Calculated properties

crystal	space group	functional	result	experimental value
Rb2HgH4	P21/m	DFT-r2SCAN	energy relative to competing phases 27 meV atom⁻¹	-
Sr8Ti7O20(O2)2	P21/c	r2SCAN+U	magnetic moment 0.00 μB per atom	-
orthorhombic antiperovskite Ba3GeO	-	DFT-r2SCAN	computed bandgap energy 0.50 eV	band gap 0.58 eV (orthorhombic inverse perovskite, ceramic, 300 K, diffuse reflectance)
NiTi7O16	P2/c	DFT-r2SCAN	theoretical density 4.03 g/cc; E_coh per atom 6.42 eV per atom	-